Calculated properties

In the lab, LaPO4 (P21/c) shows a band gap of 8.7 eV. DFT (PBEsol) gives LaPO4 (P21/c) a calculated E_gap of 4.83 eV. B3LYP predicts that cesium manganese bromide (CsMnBr3) (P6_3/mmc, no. 194) has a calculated E_gap of 4.93 eV. As measured, GeSe (Pnma) has a band gap of 1.2 eV (optical). HSEsol predicts that alpha-GeSe (Pnma) has a calculated E_gap of 1.16 eV. B3LYP predicts that 3R-copper indium oxide has a calculated E_gap of 1.96 eV. PBE0 predicts that KAsSe2 (Cc, no. 9) has a calculated E_gap of 3.12 eV. Experiment gives K3SmAs2S8 (C2/c) a band gap of 2.2 eV (UV/vis/NIR spectroscopy). hybrid DFT (HSE06) predicts that K3SmAs2S8 (C2/c) (remark: 4f levels left out) has a calculated E_gap of 2.91 eV. In experiments on CsDyZnTe3 (Cmcm), the band gap is 2.12 eV (orthorhombic, approximate). G0W0@r2SCAN gives CsDyZnTe3 (Cmcm, no. 63) (structure from r2SCAN with the rVV10 vdW correction) (remark: 4f levels left out) a calculated E_gap of 2.71 eV. In experiments on BiSeI (Pnma), the band gap is 1.31 eV (single crystal, optical measurement). B3LYP predicts that bismuth selenoiodide (BiSeI) (Pnma, no. 62) (structure from r2SCAN with the rVV10 vdW correction) (remark: it relaxed far from the starting structure) has a calculated E_gap of 2.53 eV. When Zn3P2 (P42/nmc) is measured, the band gap is 1.5 eV (tetragonal, direct). HISS gives α-zinc phosphide (single point on the r2SCAN geometry) a calculated E_gap of 1.51 eV. Experiment gives LiCu3TiS4 (P-43m) a band gap of 2.23 eV (powder, diffuse reflectance). DD-r2SCANH with spin-orbit coupling gives LiCu3TiS4 (P-43m) (on the r2SCAN structure) a calculated E_gap of 2.76 eV. Experiment gives ScN (Fm-3m) a band gap of 0.9 eV. RPBE predicts that rock-salt scandium nitride has a calculated E_gap of 0.07 eV. When Na2MnGe2Se6 (I4/mcm) is measured, the optical gap is 1.93 eV (an indirect gap, at an unstated temperature, by UV-vis-NIR spectroscopy). B3LYP gives Na2MnGe2Se6 (I4/mcm, no. 140) a calculated E_gap of 2.82 eV.